{"formula": "ZnN₆", "sg": "P2₁/c", "case": "-1.5% [010] uniaxial strain", "xc": "HSE06+D3(BJ)", "calculated band gap [eV]": 5.00}
{"formula": "SnB₂TiS₆", "sg": "R3̄", "case": "under biaxial strain of +0.5% in the (0001) plane", "xc": "HSE", "remark": "without LO-TO splitting", "highest zone-center phonon frequency [cm-1]": 827}
{"formula": "W₄Ta", "sg": "I4/m", "xc": "HISS", "density of states within about 0.2 eV of the Fermi level [states/eV per atom]": 0.272}
{"formula": "KLiSO₄", "sg": "I4̄", "measured": "KLiSO4 (P63): volume = 14.12 Å³/atom (diffraction)", "xc": "r²SCAN", "volume [Å³/atom]": 15.8}
{"formula": "GeHgS₂", "sg": "P3̄m1", "xc": "TASK", "calculated band gap [eV]": 0.00}
{"formula": "Sn2HgO2Cl2", "sg": "C2/m", "xc": "LDA", "remark": "doubtful: it relaxed to a cell whose proportions differ from the given one's by over 8%", "volume [Å³/atom]": 19.6}
{"formula": "Cu₇Ge", "sg": "Fm3̄m", "xc": "HSE", "remark": "without LO-TO splitting", "highest zone-center phonon frequency [cm-1]": 231}
{"formula": "δ-Ni₂Al₃", "case": "[0001]–[112̄0] shear strain: +2.25%", "xc": "r²SCAN+rVV10", "density of states within about 0.2 eV of the Fermi level [states/eV per atom]": 0.234, "energy relative to the unstrained cell [meV/atom]": 2.128, "shear stress [GPa]": 2.309}
{"formula": "ordered Ga₀.₂Al₀.₈Sb", "sg": "I4̄m2", "xc": "r²SCAN", "lowest optical phonon at the zone centre (negative if imaginary) [cm⁻¹]": 50.91, "mean lattice thermal conductivity at 300 K [W/(m K)]": 38.03, "lattice thermal conductivity across the c axis at 300 K [W/(m K)]": 43.34, "mean lattice thermal conductivity at 300 K with a single isotope of each element [W/(m K)]": 38.96}
{"formula": "Ta₃Si₂", "sg": "P4/mbm", "xc": "HSE", "formation energy [eV/atom]": -0.67}
{"formula": "RuPdSrGe₂", "sg": "I4̄m2", "xc": "GAM", "volume [Å³/atom]": 20.1}
{"formula": "wurtzite ZnO", "sg": "P63mc", "case": "+2.4% biaxial strain in the (10-10) plane, other dimensions held", "measured": "unstrained ZnO (wurtzite, P63mc): band gap = 3.2 eV", "xc": "r²SCAN+D4", "calculated band gap [eV]": 1.12}